Simulation summary

[r²SCAN] PbMgSSe [Pmm2]: unit-cell parameter a = 4.227 Å, unit-cell parameter b = 4.477 Å, lattice parameter c = 6.429 Å, theoretical density = 4.675 g/cm^3, nearest-neighbor distance averaged over all atoms = 2.602 Å
[r²SCAN] orthorhombic La2TiO5, (010) plane strained biaxially by -1%: unit-cell parameter a = 10.92 Å, unit-cell parameter b = 3.959 Å, lattice parameter c = 11.32 Å, theoretical density = 5.505 g/cm^3, nearest-neighbor distance averaged over all atoms = 2.065 Å, shortest center-to-vertex distance in the Ti coordination polyhedron = 1.781 Å; vs measured: La2TiO5 (Pnma): a = 11.009, b = 3.943, c = 11.406 Å (diffraction, on the paper's own axes); unstrained La2TiO5 (Pnma): density 5500 kg/m³
[GGA-PBEsol] rutile titania [P4_2/mnm, tetragonal], (001) plane strained biaxially by +2.4%: unit-cell parameter a = 4.705 Å, lattice parameter c = 2.902 Å, theoretical density = 4.130 g/cm^3, nearest-neighbor distance averaged over all atoms = 1.943 Å, shortest center-to-vertex distance in the Ti coordination polyhedron = 1.943 Å, largest Ti–ligand distance in the first coordination shell = 2.035 Å; vs measured: unstrained TiO2 (rutile, P42/mnm): a = 4.585, c = 2.953 Å, density 4.26 g/cm³ (white pigment)
[GGA-PBEsol] Ga4 Pb1 Si1 [R3m, rhombohedral]: unit-cell parameter a = 3.896 Å, lattice parameter c = 28.45 Å, theoretical density = 6.851 g/cm^3, nearest-neighbor distance averaged over all atoms = 2.682 Å, shortest center-to-vertex distance in the Si coordination polyhedron = 2.572 Å, largest Si–ligand distance in the first coordination shell = 2.679 Å
[r²SCAN+D3(BJ)] Sn2SSe3 [P-3m1]: unit-cell parameter a = 3.785 Å, lattice parameter c = 24.59 Å, theoretical density = 5.512 g/cm^3, nearest-neighbor distance averaged over all atoms = 2.670 Å, shortest center-to-vertex distance in the S coordination polyhedron = 2.609 Å, largest S–ligand distance in the first coordination shell = 2.609 Å
[GGA-PBE] Mn1 Se3 Sn1 [R3, rhombohedral], -1% [0001] uniaxial strain: unit-cell parameter a = 6.789 Å, lattice parameter c = 18.52 Å, theoretical density = 5.533 g/cm^3, nearest-neighbor distance averaged over all atoms = 2.587 Å, shortest center-to-vertex distance in the Sn coordination polyhedron = 2.795 Å, largest Sn–ligand distance in the first coordination shell = 2.878 Å
[GGA-PBEsol] Y2ScInN4 [R3m], -4.5% biaxial strain in the (0001) plane: unit-cell parameter a = 3.201 Å, lattice parameter c = 33.06 Å, theoretical density = 6.683 g/cm^3, nearest-neighbor distance averaged over all atoms = 2.285 Å, shortest center-to-vertex distance in the In coordination polyhedron = 2.288 Å, largest In–ligand distance in the first coordination shell = 2.311 Å
[PBE+D3(BJ)] ordered HfS0.5Se1.5 [P-3m1, trigonal], (0001) plane strained biaxially by +2%: unit-cell parameter a = 3.759 Å, lattice parameter c = 23.81 Å, theoretical density = 7.136 g/cm^3, nearest-neighbor distance averaged over all atoms = 2.638 Å, shortest center-to-vertex distance in the Hf coordination polyhedron = 2.556 Å, largest Hf–ligand distance in the first coordination shell = 2.690 Å
[GGA-PBEsol] As1 Ga1 In3 Sb3 [Pmm2, orthorhombic], -0.8% [010] uniaxial strain: unit-cell parameter a = 4.466 Å, unit-cell parameter b = 4.432 Å, lattice parameter c = 12.68 Å, theoretical density = 5.654 g/cm^3, nearest-neighbor distance averaged over all atoms = 2.704 Å, shortest center-to-vertex distance in the Sb coordination polyhedron = 2.665 Å
[GGA-PBE] ordered In0.5Ga0.5Sb [P3m1, trigonal]: unit-cell parameter a = 4.533 Å, lattice parameter c = 7.477 Å, theoretical density = 5.342 g/cm^3, nearest-neighbor distance averaged over all atoms = 2.745 Å
[GGA-PBE] ordered Na0.8Li0.2F [I4/mmm, tetragonal], (001) plane strained biaxially by -2%: unit-cell parameter a = 3.207 Å, lattice parameter c = 23.07 Å, theoretical density = 2.713 g/cm^3, nearest-neighbor distance averaged over all atoms = 2.210 Å, shortest center-to-vertex distance in the Li coordination polyhedron = 2.136 Å, largest Li–ligand distance in the first coordination shell = 2.268 Å
[GGA-PBEsol] MoSi2-type Au2Al [I4/mmm]: unit-cell parameter a = 3.323 Å, lattice parameter c = 8.764 Å, theoretical density = 14.44 g/cm^3, nearest-neighbor distance averaged over all atoms = 2.722 Å, shortest center-to-vertex distance in the Al coordination polyhedron = 2.722 Å, largest Al–ligand distance in the first coordination shell = 3.323 Å
[r²SCAN] ordered Hf0.5Ti0.5Si [P2_1/m, monoclinic], (001) plane strained biaxially by +1.2%: unit-cell parameter a = 5.181 Å, unit-cell parameter b = 3.742 Å, lattice parameter c = 6.655 Å, theoretical density = 7.274 g/cm^3, nearest-neighbor distance averaged over all atoms = 2.545 Å, shortest center-to-vertex distance in the Hf coordination polyhedron = 2.673 Å
[GGA-PBEsol] ordered CrSe0.5Te0.5 [Pmn2_1, orthorhombic], +2.4% [100] uniaxial strain: unit-cell parameter a = 3.856 Å, unit-cell parameter b = 6.193 Å, lattice parameter c = 6.486 Å, theoretical density = 6.658 g/cm^3, nearest-neighbor distance averaged over all atoms = 2.629 Å, shortest center-to-vertex distance in the Se coordination polyhedron = 2.587 Å
[GGA-PBE] GaAlN2 [P3m1], -2% biaxial strain in the (0001) plane: unit-cell parameter a = 3.109 Å, lattice parameter c = 15.56 Å, theoretical density = 4.769 g/cm^3, nearest-neighbor distance averaged over all atoms = 1.907 Å, shortest center-to-vertex distance in the Ga coordination polyhedron = 1.925 Å, largest Ga–ligand distance in the first coordination shell = 1.978 Å
[GGA-PBEsol] ordered Mg0.5Zn0.5O [P-4m2, tetragonal], pressure: 5 GPa: unit-cell parameter a = 3.222 Å, lattice parameter c = 4.408 Å, theoretical density = 4.416 g/cm^3, nearest-neighbor distance averaged over all atoms = 1.948 Å, shortest center-to-vertex distance in the O coordination polyhedron = 1.944 Å, largest O–ligand distance in the first coordination shell = 1.960 Å
[GGA-PBE] ordered Ga0.625Al0.375N [Cm, monoclinic], (001) plane strained biaxially by +1.2%: unit-cell parameter a = 11.15 Å, unit-cell parameter b = 6.444 Å, lattice parameter c = 5.140 Å, theoretical density = 4.870 g/cm^3, nearest-neighbor distance averaged over all atoms = 1.934 Å, shortest center-to-vertex distance in the N coordination polyhedron = 1.907 Å
[GGA-PBEsol] Al3 Cu1 Hf2 [Cm, monoclinic]: unit-cell parameter a = 9.706 Å, unit-cell parameter b = 4.290 Å, lattice parameter c = 6.215 Å, theoretical density = 8.345 g/cm^3, nearest-neighbor distance averaged over all atoms = 2.592 Å, β angle of the conventional unit cell = 129.5 deg
[GGA-PBEsol] Ge1 Hg1 Li4 O4 [C2/m, monoclinic], pressure: 12 GPa: unit-cell parameter a = 12.38 Å, unit-cell parameter b = 2.797 Å, lattice parameter c = 5.581 Å, theoretical density = 6.439 g/cm^3, nearest-neighbor distance averaged over all atoms = 1.876 Å, shortest center-to-vertex distance in the Hg coordination polyhedron = 1.983 Å
[GGA-PBEsol] SrSnO3 [Imma]: unit-cell parameter a = 5.718 Å, unit-cell parameter b = 8.055 Å, lattice parameter c = 5.773 Å, theoretical density = 6.353 g/cm^3, nearest-neighbor distance averaged over all atoms = 2.147 Å; vs measured: SrSnO3 (perovskite, Pnma): density 6.434 g/cm³ (from unit-cell volume)
[GGA-PBE] B3 N1 P2 [P3m1, trigonal]: unit-cell parameter a = 3.016 Å, lattice parameter c = 15.03 Å, theoretical density = 3.041 g/cm^3, nearest-neighbor distance averaged over all atoms = 1.781 Å
[GGA-PBEsol] Mn3NiN [P-4m2]: unit-cell parameter a = 3.750 Å, lattice parameter c = 3.719 Å, theoretical density = 7.542 g/cm^3, nearest-neighbor distance averaged over all atoms = 2.007 Å
[GGA-PBE] As1 Co3 Fe3 P2 [Pm, monoclinic]: unit-cell parameter a = 5.823 Å, unit-cell parameter b = 3.447 Å, lattice parameter c = 5.844 Å, theoretical density = 7.814 g/cm^3, nearest-neighbor distance averaged over all atoms = 2.254 Å, β angle of the conventional unit cell = 119.3 deg
[GGA-PBEsol] Cd1 Pb1 Se2 [P4/mmm, tetragonal]: unit-cell parameter a = 4.161 Å, lattice parameter c = 5.864 Å, theoretical density = 7.809 g/cm^3, nearest-neighbor distance averaged over all atoms = 2.932 Å